DFT results

With HSE06@PBE, we obtain for ZnSnTe2 (P-6m2) (remark: doubtful) a calculated band gap E<sub>g</sub> of 0.8 eV.

Calculations on BaHf₂O₆Sr (P4/mmm, tetragonal) with PW91 yield a calculated band gap E<sub>g</sub> of 3.7 eV.

With MS2, we obtain for Sr₂PdZnSi₆ (Cm) (at p = 20 GPa) a calculated band gap E<sub>g</sub> of 0.0 eV.

With HSE06@PBE, we obtain for strontium magnesium niobate (P-3m1, #164) a calculated band gap E<sub>g</sub> of 4.7 eV.

With HSE06@PBE, we obtain for Pb<sub>2</sub>BiNbO<sub>6</sub> (Amm2, #38) (-2% equibiaxial strain in (010)) a calculated band gap E<sub>g</sub> of 2.7 eV.

Calculations on PbSnSSe (Pm, #6) (-3% biaxial strain parallel to (001), zero out-of-plane strain) with GW (G0W0 from PBE) yield a calculated band gap E<sub>g</sub> of 0.4 eV.

Calculations on In4AsSb3 (P-43m) (on the lattice of Ga4AsSb3) with PBEsol yield a calculated band gap E<sub>g</sub> of 0.2 eV.

With HSEsol, we obtain for Al<sub>8</sub>P<sub>3</sub>NAs<sub>4</sub> (R3m, #160) a calculated band gap E<sub>g</sub> of 0.3 eV.

Calculations on Mo2Zr2C3N (R-3m) with PBEsol yield a calculated band gap E<sub>g</sub> of 0.0 eV.

Calculations on CdZn3O4 (P3m1) with HSE06@PBE yield a calculated band gap E<sub>g</sub> of 1.6 eV. In experiments on CdZn3O4 (alloy, P63mc), the band gap is 2.46 eV (film, near-band-edge luminescence).

With PBEsol, we obtain for magnesium chromite (Fd-3m, #227) (remark: not the ground state) a calculated band gap E<sub>g</sub> of 0.8 eV. Measurements on MgCr2O4 (Fd-3m) find an optical gap of 1.95 eV (nanostructure, diffuse reflectance).

Calculations on CSn3O8 (R3m) with PBE0@PBE yield a calculated band gap E<sub>g</sub> of 2.9 eV.